Computed values

- orthorhombic InS, strained +4.5% in shear between [100] and [001]: HSE06@PBE theoretical Eg^dir 2.269 eV [experimental value: unstrained InS (orthorhombic, Pnnm): smallest direct gap 2.58 eV (single crystal, 10 K, optical absorption)]
- SnGeSi2O8 in P2/m, +1.5% biaxial strain in the (001) plane: HSE06@PBE theoretical Eg^dir 4.178 eV
- HfGeTi₂O₈ in Pmm2: r2SCAN0 theoretical Eg^dir 4.998 eV
- layered LiCoO₂: GW (G₀W₀@PBE) theoretical Eg^dir 1.848 eV
- marcasite FeS₂, +2% (001) biaxial strain: LDA theoretical Eg^dir 1.044 eV
- YScInN3 in Imm2: PBEsol0 theoretical Eg^dir 3.365 eV
- ScAlO₃ in R3c: GW (G₀W₀@PBE) theoretical Eg^dir 7.513 eV
- Ge₃HfF₁₀ in Pmmm: HSE06@PBE theoretical Eg^dir 4.429 eV
- Ga4Al2P5As in Pmm2: PBE0@PBE theoretical Eg^dir 2.893 eV
- Rb₂PbSnCl₆ in P4/mmm: HSE06@PBE theoretical Eg^dir 1.937 eV
- TeBr₂ in P4₂/mnm, fixed TeI₂ cell: HSE06@PBE theoretical Eg^dir 1.075 eV
- Ga₃AlN₄ in Cm, Cm chemical order, 29% hetero-pairs: r2SCAN+D3(BJ) theoretical Eg^dir 2.610 eV [experimental value: Ga3AlN4 (alloy, P63mc): band gap 3.95 eV (film, 106 nm, 300 K, spectroscopic ellipsometry)]
- 8H-SiC, -3% [0001] uniaxial strain: HSE06+D4 theoretical Eg^dir 3.836 eV [experimental value: unstrained SiC (cubic, F-43m): smallest direct gap 6.0 eV (300 K)]
- BaCa₂F₆ in P3̄m1, +1.6% biaxial strain in (0001), no Poisson relaxation: AM05 theoretical Eg^dir 6.892 eV
- GaBNAs in P-6m2, on the lattice of GaBNP: r2SCAN+D3(BJ) theoretical Eg^dir 0.906 eV
- InGaP₂ in P3m1: PBE+D3 theoretical Eg^dir 0.763 eV [experimental value: Ga0.5In0.5P (alloy, F-43m): band gap 1.9 eV (298 K, direct, disordered, lattice-matched to GaAs, spectroscopic ellipsometry)]
- Rb₃InO₂ in R3̄c: HSE03 theoretical Eg^dir 0.576 eV
- KH in Fm3̄m: HSE06 theoretical Eg^dir 4.522 eV
- Sr2SO in P4/mmm, on the lattice of Ba2SO: r2SCAN+rVV10 theoretical Eg^dir 2.569 eV
- PbZnSe2 in P3m1, at 2 GPa: PBE theoretical Eg^dir 1.405 eV
- Ga2O3 in Pbcn, +1.2% biaxial strain in the (001) plane: HSE06@PBE theoretical Eg^dir 4.005 eV [experimental value: unstrained Ga2O3 (β, C2/m): smallest direct gap 4.9 eV (ARPES)]
- InGaAl₄As₆ in C222, +2.4% biaxial strain in (001), no Poisson relaxation: HSE06@PBE theoretical Eg^dir 1.516 eV
- SnSi₂C₃ in P3m1: optB88-vdW theoretical Eg^dir 2.595 eV
- PbSrTi₂O₆ in P4mm, +3% [110] uniaxial strain: rVV10 theoretical Eg^dir 2.145 eV
- H2Cd2SiO5 in Imm2, on the lattice of H2Zn2SiO5: HSE06@PBE theoretical Eg^dir 3.874 eV
- AgBeN in P2₁/c: vdW-DF2 theoretical Eg^dir 1.530 eV
- BaSrTi₂O₆ in Amm2, +4.5% (001) biaxial strain: PBE theoretical Eg^dir 2.444 eV [experimental value: BaSrTi2O6 (alloy, Pm-3m): smallest direct gap 3.96 eV (film, optical transmittance)]
- ZrSe₂ in P4₂/nmc: HSE06@PBE theoretical Eg^dir 1.498 eV [experimental value: ZrSe2 (P-3m1): smallest direct gap 1.61 eV]
- InF₃ in R3̄c, external pressure of 5 GPa: HSE06@PBE theoretical Eg^dir 6.447 eV [experimental value: InF3 (R-3c) at ambient pressure: band gap 8.2 eV]
- wurtzite BP in P63mc: LDA theoretical Eg^dir 2.780 eV [experimental value: BP (F-43m): smallest direct gap 4.25 eV (film, photo- and electroreflectance)]
- tetragonal BaTiO₃: PBE0 theoretical Eg^dir 4.523 eV [experimental value: smallest direct gap 3.05 eV (tetragonal, single crystal, 298 K, from k^2 extrapolation, optical absorption edge)]
- alpha-Cr₂O₃, -0.5% (0001) biaxial strain: PBEsol theoretical Eg^dir 1.411 eV [experimental value: Cr2O3 (corundum, R-3c): smallest direct gap 3.2 eV (film, 300 K, UV-Vis-IR absorption)]